DFT results

We ran r2SCAN+rVV10 on a sheet of VOBr in Pmmn (1 layer) and found that its largest single-site spin moment (m_max) is 1.517 μB. When Ga substituting for Zn (site 2 of 4) in Mg3Zn5O8 in Cm (1 in 10) is calculated with PET-OMat-S+D3(BJ) (machine-learned potential), the energy of substitution is 0.13 eV. When N substituting for O in rutile SnO2 in P42/mnm (under +3% of biaxial strain in the (001) plane, 25% N) is calculated with DFT (LDA), the net magnetic moment of the simulation cell (spin only) is 1 μB. When Al1 B6 In1 N8 in Cm is calculated with PBEsol+D3(BJ) (remark: doubtful: it includes the strain energy of another functional's geometry), the formation energy referenced to the Pm phases of AlB3N4 and InB3N4 is 20.45 meV per atom. We ran DFT (PBE) on IrPtO4 in Cmmm and found that its cell volume per atom is 11.0 Å³/atom. Experiment gives MoS2 (2H monolayer, P63/mmc) an ionisation energy of 6.02 eV (monolayer, UPS). When an atomically thin sheet of 3R-MoS2 (2 layers) is calculated with HSE06@PBE (remark: doubtful), the IP is 5.61 eV. When the (100) surface of Cd2ZnS3 in C2 (18.0 Å film) is calculated with revPBE, the EA is 4.24 eV. When a neutral V_C center in a sheet of C1 Ge1 (32-atom cell) is calculated with hybrid DFT (HSE06) (remark: doubtful), the calculated max. energy gap near EF is 1.105 eV. When a (001)-oriented Al2 Au1 Cu1 surface in P2_1/m (6.3 Å film) is calculated with DFT (PBEsol) (remark: doubtful), the density of states N(E) averaged over approximately EF ± 0.2 eV is 0.383 states/eV per atom. We ran DFT (r2SCAN) on N substituting for O (site 1 of 3) in HfGe3O8 in Cmmm (6.25% N) and found that its net magnetic moment of the simulation cell (spin only) is 1 μB and its largest single-site spin moment (m_max) is 0.652 μB. When BeZn2F6 in C222 is calculated with SevenNet-l3i5+D3(BJ) (machine-learned potential), the cell volume per atom is 18.7 Å³/atom. When a Bi_Se center in Mo2 S7 Se1 W2 in P3m1 (1 in 4) is calculated with PBE+D3(BJ) (remark: doubtful: the moment doesn't fit the electron count, so bands are partly filled on this k-mesh), the calculated max. energy gap near EF is 0.410 eV and the calculated E_LUMO − E_HOMO is 0.000 eV. When a neutral V_Mg center (site 2 of 2) in Mg2 N4 Si1 Sn1 in I-4 (32-atom cell, from the pure elements) is calculated with revPBE (remark: doubtful: it includes the strain energy of another functional's geometry), the formation energy is 6.20 eV. We ran r2SCAN+SOC on Re1 S1 Te1 in F-43m (remark: doubtful: it includes the strain energy of another functional's geometry) and found that its enthalpy of formation is -0.41 eV per atom. We ran DFT (PBEsol) on a (100)-oriented As1 Be1 Li1 surface in P4/nmm (3.7 Å film) and found that its IP is 3.91 eV. When Ba2 O6 Ti1 Zr1 in Fm-3m is calculated with DFT (PBE), the cell volume per atom is 14.1 Å³/atom. When a B_C center (site 1 of 5) in C5 Si4 Sn1 in P3m1 (20% B) is calculated with DFT (PBE), the lattice constant a is 3.213 Å, the c is 13.54 Å, the mean dopant–neighbour distance over the 4 closest atoms is 2.035 Å and the volumetric strain based on volume per atom is 4.149 %. We ran PBE+D4 on a (11-20)-oriented Cu2 La1 surface in P6/mmm (10.7 Å film) and found that its density of states N(E) averaged over approximately EF ± 0.2 eV is 0.801 states/eV per atom. When a neutral H_i center in rocksalt ZrN in Fm-3m (32-atom cell, Zr-rich) is calculated with DFT (PBE), the formation energy is 1.41 eV. Measurements on BN (h-BN, P63/mmc) find a band gap of 6.1 eV. When w-BN in P63mc is calculated with HSE06@PBE, the calculated energy gap is 6.59 eV. When the (010) surface of TaNbP2 in Pmm2 (11.6 Å film) is calculated with DFT (PBEsol), the mean nearest-neighbour distance is 2.472 Å, the z_max − z_min of the slab's atomic positions is 9.930 Å and the separation of the closest pair of atoms is 2.378 Å. We ran DFT (PBEsol) on a (001)-oriented C1 Mo2 surface in Pbcn (10.4 Å film) and found that its mean nearest-neighbour distance is 2.070 Å, its z_max − z_min of the slab's atomic positions is 8.951 Å and its separation of the closest pair of atoms is 2.033 Å. When an O_N center (next to 1 Al and 3 Ga) in Al1 Ga1 N2 in Pmn2_1 (1 in 16) is calculated with DFT (PBEsol), the calculated max. energy gap near EF is 2.589 eV and the calculated E_LUMO − E_HOMO is 0.000 eV. We ran PBE+D3(BJ) on a neutral Ga_Se center (site 1 of 3) in Ga4 S1 Se3 in P3m1 (32-atom cell) (remark: doubtful: the moment doesn't fit the electron count, so bands are partly filled on this k-mesh) and found that its net magnetic moment of the simulation cell (spin only) is 0.556 μB and its largest single-site spin moment (m_max) is 0.070 μB.